Simulation summary

## hexagonal GaZnTi4C2 (P-6m2, No. 187)
vdW-DF2 results
theoretical VBM–CBM gap: 0.00 eV

## tetragonal SnTiBa2O6 (P4/mmm, No. 123), biaxial ε_∥ = -1%, (001) plane
r2SCANh results
theoretical VBM–CBM gap: 3.08 eV

## trigonal Al2Ga6P7As (P3m1, No. 156), biaxial ε_∥ = +2.25%, (0001) plane
rSCAN results
theoretical VBM–CBM gap: 1.37 eV

## hexagonal Fe3LaSi2 (P6/mmm, No. 191), antiferromagnetic order between adjacent (0001) planes
DFT-LDA results
theoretical VBM–CBM gap: 0.00 eV

## monoclinic MoHfN2O2 (C2/m, No. 12)
DFT (PBEsol) results
theoretical VBM–CBM gap: 0.69 eV

## rhombohedral AlBiO3 (R3m, No. 160), under uniaxial strain of +1.5% in the [11-20] direction
GLLB-SC results
theoretical VBM–CBM gap: 4.88 eV

## Ba2BiTaO6 (R-3), -1% biaxial strain in the (0001) plane
GW (G0W0 from PBE) results
theoretical VBM–CBM gap: 3.50 eV
experimental value: Ba2BiTaO6 (R-3): band gap = 3.2 eV (film, 40 nm, optical absorption)

## triclinic Pb2BaAs2O8 (P1, No. 1), biaxial ε_∥ = +1%, (010) plane
RPBE results
theoretical VBM–CBM gap: 3.33 eV

## rhombohedral BTaSi2 (R3m, No. 160), pressure: 8 GPa
rev-vdW-DF2 results
theoretical VBM–CBM gap: 0.00 eV

## greenockite (CdS), [11-20]–[0001] shear strain: +2.25%
PBE+D3(BJ) results
theoretical VBM–CBM gap: 1.09 eV
experimental value: unstrained CdS (wurtzite, P63mc): band gap = 2.42 eV (at Γ)

## antifluorite Li2S (Fm-3m, No. 225), biaxial ε_∥ = +1%, (001) plane
HSE06@PBE results
theoretical VBM–CBM gap: 4.24 eV

## SnSSe, sheet
DFT (PBEsol) results
remark: doubtful: the gap is so narrow that the bands may be crossed or inverted
theoretical VBM–CBM gap: 0.12 eV

## Sr2Ir2O5 (P4/mmm)
DFT (PBEsol) results
theoretical VBM–CBM gap: 0.00 eV

## trigonal Ge2Sc2Te5 (P-3m1, No. 164), biaxial ε_∥ = +1%, (0001) plane
DFT (r2SCAN) results
theoretical VBM–CBM gap: 0.75 eV

## orthorhombic Hf2GeSiO8 (Pmmm, No. 47)
HSE06@PBE results
theoretical VBM–CBM gap: 3.10 eV

## Pb2ZrTiO6 (P4mm), -0.8% uniaxial strain along [100]
DFT (PBEsol) results
theoretical VBM–CBM gap: 2.30 eV